DFT results

At the DFT-r2SCAN level, ThCu2 in P6/mmm shows an enthalpy of formation of -0.18 eV per atom. At the DFT-PBEsol level, LaMg2Ga2 in I4/mmm shows an enthalpy of formation of -0.46 eV per atom. According to r²SCAN+rVV10, Y2PdTe2 in P-4m2 has an enthalpy of formation of -1.25 eV per atom. According to DFT-r2SCAN, LaIrGe2 in Cmcm has an enthalpy of formation of -0.90 eV per atom. At the DFT-r2SCAN level, PdCu4Al2 in C2/m shows an enthalpy of formation of -0.34 eV per atom. At the DFT-r2SCAN level, CaBeSiH in P4/nmm shows an enthalpy of formation of -0.30 eV per atom. Experimentally, ThNi5 (P6/mmm) has a formation enthalpy of -209 kJ/mol (give or take 0.02, by direct synthesis calorimetry). At the DFT-r2SCAN level, CaCu5-type ThNi5 shows an enthalpy of formation of -0.36 eV per atom. According to DFT-r2SCAN, BaMgNH in R3m has an enthalpy of formation of -0.60 eV per atom. According to DFT-r2SCAN, ThOsBN in P4/nmm has an enthalpy of formation of -1.03 eV per atom. At the DFT-r2SCAN level, VSiB in Cmcm shows an enthalpy of formation of -0.60 eV per atom. At the DFT-r2SCAN level, Ca5MgTi6O18 in P3 shows an enthalpy of formation of -3.38 eV per atom. According to DFT-r2SCAN, Ba3Rh2Ge2 in I4/mmm has an enthalpy of formation of -0.63 eV per atom.